{"compound": "AlGaP2", "space_group": "Ima2", "method": "DFT-PBE", "formation energy from the elements [eV atom⁻¹]": -0.52}
{"compound": "2H-CSi", "system": "under biaxial strain of +1.5% in the (0001) plane", "method": "DFT (r2SCAN)", "cell volume per atom [Å³ per atom]": 10.7, "measured": "unstrained CSi (P63mc): volume = 10.34 Å³/atom (diffraction)"}
{"compound": "NbO4V", "space_group": "Cm", "method": "DFT-PBEsol", "formation energy from the elements [eV atom⁻¹]": -2.53}
{"compound": "gamma-CuI", "space_group": "F-43m", "method": "DFT-PBE", "cell volume per atom [Å³ per atom]": 28.0, "measured": "volume = 27.74 Å³/atom (diffraction)"}
{"compound": "FeMnNi6", "space_group": "P4/mmm", "method": "SevenNet-0 (machine-learned potential)", "cell volume per atom [Å³ per atom]": 11.1}
{"compound": "TiVO3", "space_group": "R3c", "method": "DFT-PBE", "calculated lowest direct bandgap [eV]": 0.556}
{"compound": "GeSi3Ti2Zr2", "space_group": "Pm", "method": "PET-OMat-S (machine-learned potential)", "bulk modulus K [GPa]": 136}
{"compound": "SSeV", "system": "freestanding sheet, ε_biax = -0.5% in plane", "method": "hybrid DFT (HSE06)", "remark": "doubtful", "E_vac − E_VBM [eV]": 6.66}